Simulation summary

Formula; Space group; Case; Functional; Result; experimental value
rhombohedral Hg7S2Te5; R3m; at 2 gigapascals; DFT (r2SCAN); "a-axis lattice constant 4.463 angstrom; lattice parameter c 76.58 angstrom; ρ 7.942 g/cc; mean nearest-neighbour (NN) spacing 2.692 angstrom; shortest bond length from S to its first coordination sphere 2.534 angstrom; longest center-to-vertex distance in the S coordination polyhedron 2.654 angstrom"; -
monoclinic cadmium tin zinc telluride (CdSnZn2Te4); C2; -; DFT-PBEsol; "a-axis lattice constant 9.200 angstrom; lattice parameter b 12.51 angstrom; lattice parameter c 6.513 angstrom; ρ 5.458 g/cc; mean nearest-neighbour (NN) spacing 2.713 angstrom"; -
trigonal titanium tantalum thallium carbide (Ti3TaTl2C2); P3m1; -; DFT (r2SCAN); "a-axis lattice constant 3.160 angstrom; lattice parameter c 14.21 angstrom; ρ 10.23 g/cc; mean nearest-neighbour (NN) spacing 2.359 angstrom; shortest bond length from C to its first coordination sphere 2.126 angstrom; longest center-to-vertex distance in the C coordination polyhedron 2.190 angstrom"; -
orthorhombic AgNCO; Cmcm; -; r2SCAN+rVV10; "a-axis lattice constant 3.563 angstrom; lattice parameter b 10.99 angstrom; lattice parameter c 5.843 angstrom; ρ 4.352 g/cc; mean nearest-neighbour (NN) spacing 1.435 angstrom"; a = 3.88, b = 10.752, c = 5.804 Å (crystal structure redetermination, on the paper's own axes), density 4.107 g/cm³ (orthorhombic, single crystal, X-ray density, X-ray diffraction)
monoclinic nickel silver copper oxide (NiAg2CuO4); P2/m; under biaxial strain of -0.5% in the (001) plane; DFT (r2SCAN); "a-axis lattice constant 5.035 angstrom; lattice parameter b 2.947 angstrom; lattice parameter c 6.422 angstrom; ρ 7.313 g/cc; mean nearest-neighbour (NN) spacing 1.963 angstrom; shortest bond length from Ag to its first coordination sphere 2.070 angstrom"; -
tetragonal cadmium zinc sulfide (CdZnS2); P-4m2; under biaxial strain of +1.6% in the (110) plane; DFT-PBEsol; "a-axis lattice constant 3.920 angstrom; lattice parameter c 11.50 angstrom; ρ 4.548 g/cc; mean nearest-neighbour (NN) spacing 2.411 angstrom; shortest bond length from Cd to its first coordination sphere 2.516 angstrom; longest center-to-vertex distance in the Cd coordination polyhedron 2.520 angstrom"; -
trigonal Co-Cu-Al compound Co3CuAl2; P3m1; at 1.5 gigapascals; DFT-PBEsol; "a-axis lattice constant 2.596 angstrom; lattice parameter c 11.88 angstrom; ρ 7.048 g/cc; mean nearest-neighbour (NN) spacing 2.449 angstrom; shortest bond length from Cu to its first coordination sphere 2.513 angstrom; longest center-to-vertex distance in the Cu coordination polyhedron 2.596 angstrom"; -
tetragonal molybdenum tungsten oxide (MoWO6); P4mm; under uniaxial strain of -2.4% in the [110] direction; DFT (r2SCAN); "a-axis lattice constant 5.225 angstrom; lattice parameter c 4.084 angstrom; ρ 5.599 g/cc; mean nearest-neighbour (NN) spacing 1.797 angstrom; shortest bond length from Mo to its first coordination sphere 1.702 angstrom; longest center-to-vertex distance in the Mo coordination polyhedron 1.905 angstrom"; -